Computed values

ordered PbHf0.5Ti0.5O3 (I4mm)
functional: DFT (r2SCAN)
mean atomic volume: 13 Å³/atom

Br2ClK3 (P3m1), P3m1 configuration, 12% heteroatomic pairs
functional: PET-OMAD-S (machine-learned potential)
E_rel (reference: P-6m2 ordering, 38% unlike pairs): 0.818 meV per atom

KLaSn2O6 (P4/mmm), -1% uniaxial strain along [001]
functional: DFT-PBEsol
average Poisson strain: 0.248 %

MgSc2Se4, atomically thin sheet
functional: hybrid DFT (HSE06)
calculated electronic band gap: 2.3 eV

Al3As2P (P3m1)
functional: revPBE+D3(BJ)
bulk modulus B0: 82 GPa

B2 AgMg (Pm-3m), at the lattice parameters of AgCd
functional: DFT (LDA)
near-Fermi-level density of states (DOS, window half-width ≈ 0.2 eV): 0.277 states/eV per atom
mean Fermi velocity ⟨vF⟩: 12.78 10⁵ m/s

full-Heusler Co2FeIn, uniaxial strain ε = +2% along [111]
functional: RPBE
remark: doubtful
near-Fermi-level density of states (DOS, window half-width ≈ 0.2 eV): 0.347 states/eV per atom
electron spin polarization in an energy window around EF: 17.69 %

AlInO3 (R-3c), at the lattice parameters of YAlO3
functional: DFT-PBE
conduction-band effective mass: 0.27 m_e

2H-Si
functional: DFT (LDA)
remark: doubtful: the gap is so narrow that the bands may be inverted
conduction-band effective mass: 0.27 m_e
experiment: Si (phase not stated): electron mass = 0.19 m_e (light electrons (smaller of two masses))

NiAs-type MoN (P63/mmc)
functional: DFT-PBE
remark: without LO-TO splitting
highest phonon wavenumber at q = 0 (without LO–TO splitting): 556 cm-1

ordered Mg0.5Zn0.5O (P3m1)
functional: mBJ
calculated electronic band gap: 3.6 eV
experiment: Mg0.5Zn0.5O (alloy, P63mc): band gap = 4.5 eV (film)

CaF4Pb (R-3m)
functional: DFT-PBEsol
bulk modulus B0: 81 GPa

MnCoNi2 (Pmmm)
functional: DFT-PBEsol
ΔHf: 0.0 eV per atom

HfO8Si3 (C2), uniaxial strain ε = +1.6% along [001]
functional: WC
remark: doubtful
reciprocal of the direction-averaged inverse hole effective mass: 1.971 m_e

hcp Co (P63/mmc)
functional: DFT-PBEsol
elastic stiffness constant C12: 195.1 GPa
elastic stiffness constant C13: 133.6 GPa
elastic stiffness constant C33: 470.8 GPa
elastic stiffness constant C44: 111.1 GPa
maximum local spin moment: 1.552 μ_B
Voigt-Reuss-Hill Poisson ratio ν_VRH: 0.291
experiment: C12 = 165 GPa (hcp), C13 = 103 GPa (hcp), C33 = 358.5 GPa (hcp, single crystal), C44 = 75.3 GPa, ordered moment = 1.71 μB (powder, for Co), Poisson's ratio = 0.32 (α (hexagonal))

BiLi2NbO6 (R3)
functional: DFT-PBE
conduction-band effective mass: 0.75 m_e

Sn5S7Se3 (P3m1)
functional: PBE+D3(BJ)
conduction-band effective mass: 0.36 m_e

2H-WSe2 (P63/mmc), -2% biaxial strain in the (0001) plane
functional: GFN1-xTB (tight binding)
lowest zone-center optical phonon frequency (negative if imaginary): 24.94 cm-1

ScIn3O6 (R32), R32 order with 38% unlike pairs
functional: SevenNet-l3i5+D3(BJ) (machine-learned potential)
configurational energy (R3 ordering taken as zero): 0.478 meV per atom

Se (P3121), +1.5% (0001) biaxial strain
functional: PBE+D3(BJ)
cell length a: 4.122 Å
unit-cell parameter c: 5.093 Å
density: 5.249 g/cm3
nearest-neighbor distance averaged over all atoms: 2.437 Å
d_min(Se–first shell): 2.437 Å
maximum first-shell bond length around selenium: 2.437 Å
experiment: unstrained Se (P3121): density = 4.82 g/cm³ (298 K); unstrained Se (trigonal (A8), P3121): a = 4.364, c = 4.959 Å

N2NbTi (P4/mmm), uniaxial strain ε = +2% along [100]
functional: DFT-PBE
near-Fermi-level density of states (DOS, window half-width ≈ 0.2 eV): 0.477 states/eV per atom
mean Fermi velocity ⟨vF⟩: 7.613 10⁵ m/s
uniaxial stress σ (positive in tension): 5.864 GPa

Fe2O6SnSr (P4/mmm)
functional: DFT-PBE
magnetization M: 0.7 μ_B/atom

GaS6Ti2Tl (Pmm2), -1.6% (001) biaxial strain
functional: DFT (LDA)
mean atomic volume: 22 Å³/atom

Al3N4Ti (Pm)
functional: MACE-MPA-0 (machine-learned potential)
G_VRH: 83.50 GPa
E_Hill: 214.5 GPa
Voigt-Reuss-Hill Poisson ratio ν_VRH: 0.284
aggregate compressional wave velocity VP: 8.927 km/s
speed of sound (shear waves, polycrystal): 4.901 km/s
ΘD (elastic): 730.6 K